DFT results

Calculations on a thin (010)-oriented layer of KO<sub>3</sub>Cl (about 11 Å thick) with PBEsol yield a lattice constant a of 4.632 Å, a lattice constant b of 7.024 Å, a mean distance to the nearest neighbour of 1.739 Å and a height between the outermost atoms of 10.62 Å.
With PBEsol, we obtain for orthorhombic In<sub>4</sub>GaNAs<sub>4</sub> [Imm2] a lattice constant a of 4.066 Å, a lattice constant b of 4.122 Å, a lattice constant c of 28.67 Å, a density of 5.826 g/cm³, a mean distance to the nearest neighbour of 2.467 Å and a mean distance from N to its 4 nearest neighbours of 2.235 Å.
With PBEsol, we obtain for a nitrogen substitutional on oxygen (site 3 of 3) in orthorhombic HfO<sub>2</sub> [P2<sub>1</sub>2<sub>1</sub>2] (12.5% N) a lattice constant a of 5.124 Å, a lattice constant b of 5.124 Å, a lattice constant c of 4.918 Å, a mean distance from the doped site to its 3 nearest neighbours of 2.166 Å and a change in volume per atom of 1.342 %.
Calculations on H substituting for O (site 3 of 4) in KRbAl2Ge2O8 [P3] (12.5% H) with PBE yield a lattice constant a of 5.397 Å, a lattice constant c of 9.578 Å, a mean distance from the doped site to its 2 nearest neighbours of 1.973 Å and a change in volume per atom of 6.357 %.
With PBE, we obtain for S substituting for P in NaMnP [P4/nmm] (25% S) a lattice constant a of 3.727 Å, a lattice constant c of 7.195 Å, a mean distance from the doped site to its 4 nearest neighbours of 2.309 Å and a change in volume per atom of 0.054 %.
Calculations on andalusite (Al<sub>2</sub>SiO<sub>5</sub>) with PBEsol yield a lattice constant a of 7.798 Å, a lattice constant b of 7.918 Å and a lattice constant c of 5.584 Å. Measurements on Al2SiO5 (Pnnm) find a = 7.793, b = 7.897, c = 5.556 Å (single crystal, single-crystal X-ray diffraction, on the paper's own axes).
Calculations on a carbon substitutional on nitrogen (next to 2 Sc and 4 Y) in monoclinic YScN<sub>2</sub> [C2/m] (25% C) with PBEsol yield a lattice constant a of 11.07 Å, a lattice constant b of 3.318 Å, a lattice constant c of 5.811 Å, a mean distance from the doped site to its 6 nearest neighbours of 2.405 Å and a change in volume per atom of 2.633 %.
Calculations on an indium substitutional on zinc in trigonal ordered Mg<sub>0.5</sub>Zn<sub>0.5</sub>O [P3m1] (1 in 9) with r2SCAN yield a lattice constant a of 3.286 Å, a lattice constant c of 5.187 Å, a mean distance from the doped site to its 4 nearest neighbours of 2.105 Å and a change in volume per atom of 2.550 %.
With r2SCAN, we obtain for a copper substitutional on nickel in tetragonal TiNiSi<sub>4</sub> [P4/mmm] (1 in 4) a lattice constant a of 3.557 Å, a lattice constant c of 6.949 Å, a mean distance from the doped site to its 8 nearest neighbours of 2.392 Å and a change in volume per atom of 0.656 %.
Calculations on marcasite-type RuSb<sub>2</sub> with PBEsol yield a lattice constant a of 5.956 Å, a lattice constant b of 6.662 Å and a lattice constant c of 3.175 Å. Measurements on it find a = 5.951, b = 6.674, c = 3.179 Å (diffraction, on the paper's own axes).
Calculations on Cd substituting for Hg (1-fold site) in Hg2Ga2Se3Te [P3m1] (25% Cd) with PBE+D3(BJ) yield a lattice constant a of 3.762 Å, a lattice constant c of 16.88 Å, a mean distance from the doped site to its nearest neighbour of 2.563 Å and a change in volume per atom of -0.173 %.
With LDA, we obtain for a boron substitutional on carbon in cubic Hf<sub>4</sub>C<sub>3</sub>N [Pm-3m] (1 in 12) a lattice constant a of 4.560 Å, a mean distance from the doped site to its 6 nearest neighbours of 2.307 Å and a change in volume per atom of 0.627 %.